Simulation summary

According to PET-OMAD-S (machine-learned potential), hexagonal TaRuC in P6̄2m, no. 189 has an E_form of -0.02 eV per atom.

According to r²SCAN, trigonal CsSiO₆I in P312, no. 149 has a minimum optical phonon frequency ω_min at the Γ point (imaginary modes negative) of 54.64 cm^-1.

According to r²SCAN, Ba4As2HBr in R-3m (-1.5% biaxial strain in the (0001) plane) (remark: without LO-TO splitting) has a maximum zone-center phonon frequency (no LO-TO splitting) of 600 cm^-1.

At the r²SCAN level, TiAlN2 in P4/mmm shows a volume of 9.0 Å^3/atom.

At the GGA-PBEsol level, Be2Zn3CdSeS3Te2 in P1 shows a one-third of the trace of the high-frequency dielectric tensor of 7.164 and a directionally averaged long-wavelength refractive index of 2.677.

According to MACE-MPA-0 (machine-learned potential), Bi2Ge2O7 in C2/m has an E_form of -1.66 eV per atom.

According to GGA-PBEsol, Ta3In in P4/mmm has an elastic constant C13 of 126.6 GPa, an elastic constant C33 of 216.5 GPa, an elastic constant C44 of 103.5 GPa, a direction-averaged ωp of 3.784 eV, an ωp (basal plane) of 4.094 eV and an intraband plasma frequency ωp (E ∥ c) of 3.071 eV.

At the HSE06+D3(BJ) level, monoclinic Ga₂Te₂S₃ in C2/m, no. 12 (remark: doubtful) shows a direction-averaged hole mass mh (harmonic mean) of 0.223 m0.

At the PET-MAD-S 1.6 (machine-learned potential) level, tetragonal Rh₂PdGa in I4/mmm, no. 139 shows a bulk modulus B of 196 GPa.

According to r²SCAN, hexagonal CaO in P6₃/mmc, no. 194 has an ε(0) of 12.8. As measured, CaO (NaCl type, Fm-3m) has a static permittivity of 12.

At the GGA-PBEsol level, cubic Ce₃SnO₈ in Pm3̄m, no. 221 shows a volume of 12.7 Å^3/atom.

According to r²SCAN, trigonal Zr₂HfC₂N in P3̄m1, no. 164 has an E_form of -1.43 eV per atom.

According to r²SCAN, NbNi3 in Pmmn (-1% uniaxial strain along [010]) has a volume of 12.0 Å^3/atom. In experiments on unstrained NbNi3 (Pmmn), the volume is 12.32 Å³/atom (diffraction).

According to GGA-PBEsol, monoclinic La₃Y₂LuSb₃Bi₃ in Cm, no. 8 has a longitudinal sound velocity vl (polycrystalline) of 3.613 km s⁻¹, a S-wave velocity of the polycrystalline material of 2.022 km s⁻¹ and a Debye characteristic temperature from elastic data of 211.9 K.

According to r²SCAN, monoclinic K₂GeBr₄ in C2/m, no. 12 (on the lattice of K2SnBr4) (remark: without LO-TO splitting) has a maximum zone-center phonon frequency (no LO-TO splitting) of 139 cm^-1.

At the r2SCAN+rVV10+SOC level, monoclinic K₄SnPbSe₂Te₂ in Pm, no. 6 shows a calculated energy gap of 1.03 eV.

According to GGA-PBEsol, tetragonal GeSiS₄ in I4̄, no. 82 has a volume of 22.6 Å^3/atom.

According to TPSS, orthorhombic LaRhPdAu in Pmmm, no. 47 has a volume of 18.7 Å^3/atom.

At the LDA level, tetragonal NiTa in P4/nmm, no. 129 shows an elastic constant C13 of 193.2 GPa, an elastic constant C33 of 359.7 GPa, an elastic constant C44 of 111.3 GPa, a VRH Poisson's ratio of 0.342, a longitudinal sound velocity vl (polycrystalline) of 4.983 km s⁻¹ and a S-wave velocity of the polycrystalline material of 2.441 km s⁻¹.

According to GGA-PBEsol, B2 TiRu (-4.5% uniaxial strain along [111]) (remark: without LO-TO splitting) has a maximum zone-center phonon frequency (no LO-TO splitting) of 264 cm^-1.

At the PET-OMAD-S (machine-learned potential) level, tetragonal Ti₂Sn in I4/mmm, no. 139 (+1.2% shear strain between [001] and [100]) shows an energy difference ΔE with respect to the unstrained lattice of 0.736 meV atom⁻¹ and a τ_shear of 1.086 GPa.

At the GGA-PBEsol level, monoclinic Na₅CuO₄ in C2/m, no. 12 shows a Voigt–Reuss–Hill shear modulus of 21.83 GPa, an aggregate Young's modulus Y (VRH) of 57.90 GPa, a VRH Poisson's ratio of 0.326, a longitudinal sound velocity vl (polycrystalline) of 5.388 km s⁻¹ and a S-wave velocity of the polycrystalline material of 2.735 km s⁻¹.

At the PET-MAD-S 1.6+D3(BJ) (machine-learned potential) level, Sr3SSe2 in P-3m1 (at 0.5 GPa) shows a volume of 28.9 Å^3/atom.

According to r²SCAN, Cd4SnSe3Te2 in R3m (on the lattice of Pb4SnSe3Te2) has a nearest-neighbor distance averaged over all atoms of 2.779 angstrom and an avg. NN distance at the Cd site (6 neighbors) of 3.204 angstrom.